DFT results

CaCuMnGe2 in I-4m2 / PBEsol / shear sound speed (polycrystalline) 2.799 km s⁻¹ / Θ_D (elastic) 359.0 K
TaMo2Ga in P4/mmm / PBEsol / bulk modulus B_0 223 GPa
MgAgAs-type ErPtSb / HSE12 (remark: doubtful) / theoretical VBM–CBM gap 0.81 eV
TaSi2C3 in No. 156, +2% [0001] uniaxial strain, lateral dimensions fixed / HSE06 / theoretical VBM–CBM gap 0.00 eV
RaBe2P2 in I4/mmm / PBEsol / atomic volume 18.2 Å³ per atom
RbCaSbI6 in No. 149 / r2SCAN / softest optical mode frequency at q = 0 (negative if unstable) 16.77 cm⁻¹ / mean high-frequency relative permittivity 3.805 / directionally averaged long-wavelength refractive index 1.951 / linear birefringence (e-ray index minus o-ray index) -0.170
Co4P4Se3S in R3 / r2SCAN (remark: doubtful: two programs disagree under PBEsol) / electron band mass 3.78 m_0
InTeS in No. 63 / PBEsol+D3(BJ) / average DOS within approximately ±0.2 eV of the Fermi level 0.236 states/eV per atom
MgMoN2 in P63/mmc, +2% uniaxial strain along [0001] / r2SCAN+SOC / E_strain 6.262 meV/atom / uniaxial stress (+ tensile, − compressive) 10.32 GPa
BaCaF2Br2 in P4mm / MS1 (remark: doubtful) / hole effective mass (harmonic mean over directions) 1.560 m_0
Al5P2As2N in No. 160 / r2SCAN / ΔE_f -0.62 eV/atom
HfZr2Cu in P4/mmm, on the lattice of HfZr2Ag / r2SCAN / mean nearest-neighbor separation 3.003 Å / average Cu-site bond length (12 nearest neighbors) 3.024 Å
LaH2I in No. 164 / vdW-DF3-opt2 / atomic volume 20.4 Å³ per atom
3R-copper aluminum oxide, [0001] axis strained uniaxially by +1% / rigid-ion Morse (force field) / E_strain 2.254 meV/atom / uniaxial stress (+ tensile, − compressive) 7.250 GPa
double perovskite MgLa2GeO6 / r2SCAN / softest optical mode frequency at q = 0 (negative if unstable) 42.41 cm⁻¹
Sn3Pb5 in No. 215 / HSE06 / average DOS within approximately ±0.2 eV of the Fermi level 0.132 states/eV per atom
wurtzite InP in P63mc, -0.8% uniaxial strain along [11-20] / r2SCAN (remark: without LO-TO splitting) / maximum zone-center phonon frequency (no LO-TO splitting) 333 cm⁻¹; vs experiment: unstrained InP (zincblende, F-43m): highest zone-centre phonon 308.2 cm⁻¹ (4.2 K, quoted from earlier work)
antiperovskite Sc3InN in Pm-3m / HISS / atomic volume 17.5 Å³ per atom; vs experiment: volume 17.60 Å³/atom (diffraction)
YSc2GaN4 in Cmmm / PBEsol (remark: without LO-TO splitting) / maximum zone-center phonon frequency (no LO-TO splitting) 614 cm⁻¹
KLiMgTe2 in No. 119 / PET-OMAD-S (machine-learned potential) / ΔE_f -1.02 eV/atom
Ag2HgSnS4 in No. 121 / r2SCAN+SOC / atomic volume 24.6 Å³ per atom
Ta2PtAl3 in P63/mmc / EAM (force field) (remark: doubtful: it relaxed to a cell whose proportions differ from the given one's by over 8%) / VRH shear modulus G 27.71 GPa / E_Hill 77.77 GPa / elastic constant C11 174.0 GPa / elastic constant C12 113.5 GPa / elastic constant C13 110.5 GPa / elastic constant C33 190.6 GPa
Sn4HgSeTe4 in No. 160 / HSE12 (remark: doubtful) / theoretical VBM–CBM gap 0.61 eV
Zn7Se6Te in No. 44 / r2SCAN / electron band mass 0.12 m_0
NbRu2Al in No. 225 / HSE06 (remark: doubtful) / theoretical VBM–CBM gap 0.28 eV
SrAgO2 in No. 12 / PET-MAD-S 1.6 (machine-learned potential) / atomic volume 15.4 Å³ per atom
BaGa2SiIn in No. 42 / WC (remark: doubtful: it includes the strain energy of another functional's geometry) / enthalpy of mixing ΔH_mix from the I4mm end members BaGa3In and BaSi3In -13.36 meV/atom
SiSe2 (silicon diselenide) in No. 21 / SCAN+rVV10 / theoretical VBM–CBM gap 1.30 eV; vs experiment: SiSe2 (phase not stated): band gap 2.4 eV
Mg3Pt2Au in P4/mmm, -1.5% biaxial strain in the (110) plane / r2SCAN / atomic volume 15.8 Å³ per atom
CaCu4Bi2 in R-3m / HSE06 (remark: without LO-TO splitting) / maximum zone-center phonon frequency (no LO-TO splitting) 163 cm⁻¹
RbHgBiF6 in No. 149 / PBEsol / bulk modulus B_0 22 GPa
spinel magnesium orthogermanate / HSE06 / ΔE_f -2.47 eV/atom